First-principles data

Formula	Space group	Case	Theory	Result	experimental value
BiMg23Sr6	Fm-3m	-	r2SCAN	mean linear thermal expansion at 300 K in the full quasi-harmonic approximation by r2SCAN 21.9 10⁻⁶/K; share of the positive part of the expansion at 300 K that modes with a negative Grüneisen parameter cancel, by r2SCAN 0.00 %; thermal pressure coefficient with every mode excited by r2SCAN 1.82 MPa/K	-
HgMg2BiNa7TeO12	C2	-	HSE06	calculated least direct gap 2.74 eV	-
VTi2O4	Fdd2	-	r2SCAN+U	bulk modulus 176 GPa	-
KCl	P63/mmc	temperature: 300	Boltzmann equation in PET-MAD, on a structure that the potential relaxed and DFT didn't	mean lattice thermal conductivity at 300 K by the Boltzmann equation in a learned potential 2.65 W/(m K); lattice thermal conductivity in its best direction at 300 K by the Boltzmann equation in a learned potential 3.20 W/(m K); lattice thermal conductivity in its worst direction at 300 K by the Boltzmann equation in a learned potential 2.38 W/(m K); ratio of the best direction's lattice thermal conductivity to the worst's at 300 K by the Boltzmann equation in a learned potential 1.34; mean lattice thermal conductivity with one isotope of each element at 300 K by the Boltzmann equation in a learned potential 2.68 W/(m K); mean width of the phonons, as a share of their frequency, at 300 K by the Boltzmann equation in a learned potential 3.92 %	KCl (Fm-3m): thermal conductivity 6.6 W/(m K) (298 K)
CdTe	Pm-3n	-	r2SCAN+rVV10	formation energy -0.36 eV/atom	CdTe (F-43m): formation enthalpy -101 kJ/mol (at 298 K, by metal solution calorimetry)
Zr9S2	P21/c	wavelength: 633, thickness: 10	PBEsol, from the optical spectrum	plasma energy of the free electrons 1.73 eV	-
ScHf2C2	P-3m1	-	r2SCAN+D4	density 9.35 g/cm³; states at Fermi level 0.367 per eV per atom	-
Ru4NdLa4As2P2O6	I4/mmm	-	PBEsol	volume 17.2 Å³/atom	-
MoB	Pnma	spin-orbit: if heavy	linear response in r2SCAN	electron-phonon coupling λ 0.89	-
PtPdS2	Pmmm	-	r2SCAN	electronic permittivity by r2SCAN 14.94	-
BiYSe2(01-12) surface	R-3m	-	r2SCAN+rVV10	surface energy 0.17 J/m2	-
Cs2SnGe	P-42c	temperature: 300	Boltzmann equation in r2SCAN	mean lattice thermal conductivity in r2SCAN at 300 K 0.25 W/(m K); lattice thermal conductivity in its worst direction at 300 K by the Boltzmann equation in r2SCAN 0.24 W/(m K); ratio of the best direction's lattice thermal conductivity to the worst's at 300 K by the Boltzmann equation in r2SCAN 1.11; mean width of the phonons, as a share of their frequency, at 300 K by the Boltzmann equation in r2SCAN 5.30 %; share of the lattice thermal conductivity that is tunnelling between modes at 300 K by the Boltzmann equation in r2SCAN 48.00 %	-